Simulation summary

[r2SCAN+D4] cubic Al3InN4 (P-43m, no. 215): mean electronic dielectric constant ε_∞ = 4.863, directionally averaged long-wavelength refractive index = 2.205, Δn (n_e − n_o) = 0.000
[GGA-PBEsol] tetragonal SrSiAs2 (I-42d, no. 122) (remark: doubtful): mean electronic dielectric constant ε_∞ = 11.61, directionally averaged long-wavelength refractive index = 3.407
[GGA-PBEsol] MgHgZn2Te4 (Cm) (remark: doubtful): mean electronic dielectric constant ε_∞ = 9.225, directionally averaged long-wavelength refractive index = 3.037
[r²SCAN] triclinic Li2TaNb5O16 (P1, no. 1): mean electronic dielectric constant ε_∞ = 5.134, directionally averaged long-wavelength refractive index = 2.266
[GGA-PBEsol] ScLaO3 (C2/c): mean electronic dielectric constant ε_∞ = 5.113, directionally averaged long-wavelength refractive index = 2.261 [observed: ScLaO3 (Pnma): refractive index 2.15 (film, ellipsometry at 400 nm)]
[GGA-PBEsol] chalcopyrite ZnSiAs2, at 0.5 GPa (remark: doubtful): mean electronic dielectric constant ε_∞ = 12.92, directionally averaged long-wavelength refractive index = 3.594 [observed: ZnSiAs2 (I-42d) at ambient pressure: electronic permittivity 10.475 (along c), refractive index 3.1 (experimental value quoted from a compilation)]
[r²SCAN] tetragonal BaSrMo2O8 (I-4m2, no. 119): mean electronic dielectric constant ε_∞ = 3.007, directionally averaged long-wavelength refractive index = 1.734, Δn (n_e − n_o) = 0.104
[GGA-PBEsol] hexagonal K2Be2PAs (P-6m2, no. 187) (remark: doubtful): mean electronic dielectric constant ε_∞ = 6.747, directionally averaged long-wavelength refractive index = 2.597
[GGA-PBEsol] rhombohedral Sc4InAl3N8 (R3m, no. 160) (remark: doubtful): mean electronic dielectric constant ε_∞ = 9.363, directionally averaged lattice thermal conductivity κ_L at room temperature = 10.59 W/(m K), lattice contribution to the thermal conductivity normal to the c axis at room temperature = 11.73 W/(m K), c-axis phonon thermal conductivity κ_ph at room temperature = 8.297 W/(m K), mean κ_lat of the monoisotopic crystal at room temperature = 10.59 W/(m K), directionally averaged long-wavelength refractive index = 3.060
[GGA-PBEsol] tetragonal Sr4SnTe5 (I4/mmm, no. 139), +0.75% axial strain in the [001] direction (remark: doubtful): mean electronic dielectric constant ε_∞ = 10.72, directionally averaged long-wavelength refractive index = 3.273
[r2SCAN+D3(BJ)] rhombohedral SrIn2SnO6 (R3, no. 146): mean electronic dielectric constant ε_∞ = 4.109, directionally averaged long-wavelength refractive index = 2.027, Δn (n_e − n_o) = -0.048
[EV93] tetragonal Tl2CdF4 (I4/mmm, no. 139): mean electronic dielectric constant ε_∞ = 3.134, directionally averaged long-wavelength refractive index = 1.770, Δn (n_e − n_o) = 0.055